Computed values

Task: estimate the SevenNet-0 (machine-learned potential) result for CsCl-type CsF.
Answer: elastic constant C11 59.96 GPa, elastic constant C12 4.65 GPa and elastic constant C44 -0.65 GPa

Q: What does PBE0@PBE give for InBPSb in R3m?
A: The calculated band gap is 1.63 eV.

Task: estimate the DFT (LDA) result for GeBi4Te7 in P-3m1.
Answer: hole mass (harmonic mean over directions) 0.079 m_e

Task: estimate the vdW-DF2 result for a two-dimensional crystal of tantalum selenide TaSe2.
Answer: density of states within about 0.2 eV of the Fermi level 0.975 states/eV per atom

Task: estimate the DFT (LDA) result for Co7Ge2Si2 in P3m1 (+2% biaxial strain in the (10-10) plane, other dimensions held).
Answer: density of states within about 0.4 eV of the Fermi level 1.116 states/eV per atom, spin polarisation near the Fermi level -14.62 %, largest spin moment on one atom 0.594 μB and mean in-plane stress, positive in tension 8.689 GPa

In the lab, TiNiSi (Pnma) shows a volume of 13.19 Å³/atom (diffraction).
Task: estimate the PET-OMat-S (machine-learned potential) result for the titanium nickel silicide TiNiSi in F-43m.
Answer: volume 14.5 Å³ per atom

Q: What does PET-OMat-S (machine-learned potential) give for the titanium vanadium oxide TiVO4 in Cmmm (-1.2% biaxial strain in the (100) plane)?
A: The energy relative to the unstrained cell is 5.261 meV/atom and the mean in-plane stress, positive in tension is -6.886 GPa.

Q: What does GFN1-xTB (tight binding) give for the cobalt nickel silicide CoNiSi4 in C2/m (+1% biaxial strain in the (001) plane)?
A: The energy relative to the unstrained cell is 0.967 meV/atom and the mean in-plane stress, positive in tension is 1.062 GPa.

Task: estimate the DFT-PBEsol result for Hg4SSe2Te in P3m1.
Answer: formation energy -0.16 eV per atom

Task: estimate the DFT-PBEsol result for the Ta-W-Nb compound TaW2Nb in Pmmm.
Answer: lowest optical phonon at the zone centre (negative if imaginary) 143.4 cm⁻¹

Task: estimate the DFT-PBE result for the silver sulfide AgS3 in Im-3m.
Answer: formation energy 0.30 eV per atom

Task: estimate the DFT-HSE06 result for a two-dimensional crystal of hafnium selenide HfSe2.
Answer: ionization potential 5.95 eV

Q: What does PET-MAD-S 1.6+D3(BJ) (machine-learned potential) give for the hafnium platinum sulfide HfPtS4 in P2/m (+1.5% uniaxial strain along [100])?
A: The volume is 20.8 Å³ per atom.

Task: estimate the PET-OMAD-S (machine-learned potential) result for Sc3In2N5 in I4/mmm.
Answer: formation energy -1.14 eV per atom

Q: What does DFT (LDA) give for the hafnium tungsten molybdenum nitride HfW3Mo2N6 in C2/m (at 6 GPa)?
A: The density of states within about 0.4 eV of the Fermi level is 0.352 states/eV per atom.

Q: What does DFT-PBE give for the silver copper germanide AgCu2Ge in Pm (-4.5% uniaxial strain along [010])?
A: The volume is 14.7 Å³ per atom.

Q: What does DFT-PBEsol give for the scandium aluminum nitride Sc2AlN3 in Immm?
A: The formation energy is -1.78 eV per atom.

Task: estimate the DFT-PBEsol result for the indium gallium aluminum arsenide InGa4AlAs6 in R3.
Answer: hole mass (harmonic mean over directions) 0.081 m_e

Task: estimate the DFT-PBE result for the indium aluminum oxide In3AlO6 in R3 (+1.8% shear strain between [1-100] and [0001]) (remark: doubtful).
Answer: hole mass (harmonic mean over directions) 1.691 m_e

Q: What does DFT-PBE give for Hf2ZrTi2N5 in Cm?
A: The shortest distance from N to its first shell of neighbours is 2.161 Å and the longest distance from N to its first shell of neighbours is 2.297 Å.

In the lab, CsGe (cubic, P-43n) shows a density of 4.28 g/cm³.
Q: What does DFT-PBEsol give for the cesium germanide CsGe in Cmcm?
A: The lattice constant a is 5.622 Å, the lattice constant b is 13.45 Å, the lattice constant c is 4.032 Å, the density is 4.477 g/cm³ and the mean distance to the nearest neighbour is 3.084 Å.

Q: What does PET-OMat-S (machine-learned potential) give for LiBS2 in R3m?
A: The volume is 15.3 Å³ per atom.

Task: estimate the Stillinger-Weber (force field) result for zinc-blende CdTe in F-43m (-3% uniaxial strain along [111]).
Answer: energy relative to the unstrained cell 4.285 meV/atom and uniaxial stress, positive in tension -1.313 GPa

Task: estimate the r²SCAN+rVV10 result for Hf3Zr4Pb in Pmm2.
Answer: density of states within about 0.2 eV of the Fermi level 0.875 states/eV per atom

Task: estimate the DFT (LDA) result for a two-dimensional crystal of GeSnSe4 (+2.4% biaxial strain in its plane).
Answer: electron affinity 5.82 eV

Q: What does DFT-PBEsol give for InGaNAs in P3m1 (+3% uniaxial strain along [0001], other dimensions held)?
A: The mean distance to the nearest neighbour is 2.149 Å, the shortest distance from As to its first shell of neighbours is 2.404 Å and the longest distance from As to its first shell of neighbours is 2.711 Å.

Task: estimate the DFT-PBE result for the nickel arsenide NiAs2 in C2/c (+3% uniaxial strain along [001]).
Answer: lowest optical phonon at the zone centre (negative if imaginary) -61.61 cm⁻¹

Q: What does PBE+D3(BJ) give for Sn2S3Se in P3m1?
A: The hole mass (harmonic mean over directions) is 0.601 m_e, the shear modulus (Hill average) is 22.08 GPa, the Young's modulus (Hill average) is 54.74 GPa, the elastic constant C11 is 119.3 GPa and the elastic constant C12 is 31.77 GPa.

Q: What does DFT-PBE give for Al4PAs3 in Pmm2 (+2% biaxial strain in the (001) plane)?
A: The energy relative to the unstrained cell is 6.079 meV/atom and the mean in-plane stress, positive in tension is 2.088 GPa.

Q: What does EAM (force field) give for the Cu-Au compound Cu3Au5 in I4/mmm?
A: The bulk modulus is 213 GPa.

Experiment gives BiVO4 (Pbcn) a volume of 13.44 Å³/atom (diffraction).
Q: What does DFT-r2SCAN give for the bismuth vanadium oxide BiVO4 in Cmmm?
A: The volume is 12.8 Å³ per atom.

Q: What does r²SCAN+D3(BJ) give for MgSnO2 in P21/m (+1.2% shear strain between [001] and [010])?
A: The calculated smallest direct gap is 2.623 eV.